Computed values

magnesium titanium oxide MgTi2O4 (#160) by r2SCAN → mean atomic volume 10.9 Å3/atom
TaSbO4 (Pnna) by r2SCAN+rVV10 → mean atomic volume 13.5 Å3/atom [experiment: volume = 13.37 Å³/atom (diffraction)]
Be2GeSiN4 (#82) by r2SCAN → mean atomic volume 8.8 Å3/atom
niobium molybdenum oxide NbMo2O6 (#136) by r2SCAN → mean atomic volume 11.5 Å3/atom
Sr5Bi2Sb2 (Cmce) by r2SCAN → mean atomic volume 36.8 Å3/atom
lutetium aluminum garnet (LuAG) by r2SCAN → mean atomic volume 10.5 Å3/atom
intermetallic GaSn2Bi (#122) by r2SCAN+rVV10 → mean atomic volume 33.4 Å3/atom
Pr5GeSi2 (I4/mcm) by r2SCAN → mean atomic volume 27.6 Å3/atom
Al2SiSe (I-42d) by r2SCAN → mean atomic volume 23.4 Å3/atom
Sr4Ti5Si4O22 (C2/m) by r2SCAN → mean atomic volume 12.2 Å3/atom [experiment: volume = 12.09 Å³/atom (diffraction)]
SrPrCoO4 (I4mm) by r2SCAN+U → mean atomic volume 12.5 Å3/atom
cubic BAs (F-43m) by PBEsol → mean atomic volume 13.6 Å3/atom [experiment: volume = 13.63 Å³/atom (diffraction)]
potassium silver arsenide K3Ag3As2 (#166) by r2SCAN+rVV10 → mean atomic volume 26.8 Å3/atom [experiment: volume = 27.64 Å³/atom (diffraction)]
vanadium platinum carbide V2PtC (#194) by r2SCAN → mean atomic volume 11.7 Å3/atom
NiAs-type scandium monotelluride (#194) by vdW-DF3-opt2 → mean atomic volume 25.1 Å3/atom
sodium palladium oxide Na2PdO2 (#36) by HSE06+D3 → mean atomic volume 12.2 Å3/atom
ScFe2 (Fd-3m) by r2SCAN → mean atomic volume 14.5 Å3/atom [experiment: volume = 14.53 Å³/atom (diffraction)]
GdSeF (#129) by r2SCAN → mean atomic volume 18.3 Å3/atom
hafnium chromium silicide Hf2Cr3Si (#194) by r2SCAN → mean atomic volume 15.0 Å3/atom
Zr4Zn2O (P4/mmm) by r2SCAN → mean atomic volume 17.3 Å3/atom
sodium nickel hydride NaNi4H8 (#12) by r2SCAN → mean atomic volume 9.4 Å3/atom
Ni2FeSbO6 (R3) by r2SCAN+U → mean atomic volume 10.5 Å3/atom
cubic K2Sn2O3 by HSEsol → mean atomic volume 20.3 Å3/atom [experiment: K2Sn2O3 (R-3m): volume = 21.28 Å³/atom (diffraction)]
intermetallic BaIr2Ga2 (#129) by r2SCAN → mean atomic volume 20.1 Å3/atom
barium molybdenum oxide Ba2Mo3O10 (#12) by r2SCAN+rVV10 → mean atomic volume 13.3 Å3/atom
B2 YAu (Pm-3m) by r2SCAN → mean atomic volume 23.0 Å3/atom [experiment: volume = 22.54 Å³/atom (diffraction)]
lithium calcium germanate (#121) by r2SCAN → mean atomic volume 10.8 Å3/atom [experiment: volume = 10.89 Å³/atom (diffraction)]
La3GeN (Pm-3m) by r2SCAN+rVV10 → mean atomic volume 25.1 Å3/atom
lanthanum gadolinium oxide LaGdO2 (#166) by r2SCAN → mean atomic volume 15.9 Å3/atom
intermetallic Tb5Tl3 (#140) by r2SCAN → mean atomic volume 28.5 Å3/atom [experiment: Tb5Tl3 (P63/mcm): volume = 28.78 Å³/atom (diffraction)]
NaLa5Mg4W4O24 (Cm) by HSE06 → mean atomic volume 12.7 Å3/atom
intermetallic Y2Cu2Hg (#65) by r2SCAN → mean atomic volume 20.9 Å3/atom